Calculated properties

crystal & space group & case & functional & volume [Å³ per atom] & measured \\
\hline
Ti₂GaC MAX phase & P6₃/mmc, no. 194 & - & r²SCAN & 13.6 & - \\
Ru₄SiGe & Pmc2₁, no. 26 & (1,1) superlattice & PBEsol & 13.2 & - \\
Cr₆SnGe & P-6m2, no. 187 & (1,1) superlattice & r²SCAN & 13.1 & - \\
V₃Mo₃Sn₂ & R-3, no. 148 & (2,2) superlattice & PET-MAD-S 1.6 (machine-learned potential) & 15.7 & - \\
CoCu₃ & I4/mmm, no. 139 & - & EAM (force field) & 11.6 & - \\
Cr₂TiTe₄ & C2/m, no. 12 & - & PBEsol & 23.1 & - \\
GaNbO4 & P2/c & - & MACE-MPA-0 (machine-learned potential) & 11.1 & GaNbO4 (C2): volume = 12.59 Å³/atom (diffraction) \\
Pb4Cd2Se3S3 & Pmmm & 1 + 1 superlattice & PET-OMAD-S (machine-learned potential) & 25.0 & - \\
MnCoSi & Pnma & - & PBEsol & 11.4 & volume = 12.34 Å³/atom (diffraction) \\
Y2NiRh & Pmmn & 2 + 2 superlattice & r2SCAN+rVV10 & 21.4 & - \\
Ag₂ScAlO₄ & P2/m, no. 10 & (3,3) superlattice & r²SCAN & 12.3 & - \\
Ta₂Pd & I4/mcm, no. 140 & - & PBEsol & 17.0 & - \\
Ni2Au & P-3m1 & - & EAM (force field) & 13.3 & - \\
hcp Ni & - & - & EAM (force field) & 10.9 & Ni (Fm-3m): volume = 10.94 Å³/atom (diffraction) \\
Hf2TaWSi2 & Pmn21 & 2 + 2 superlattice & SG4 & 16.7 & - \\
Ba₂HgSn & P4/mmm, no. 123 & - & PET-MAD-S 1.6 (machine-learned potential) & 37.0 & - \\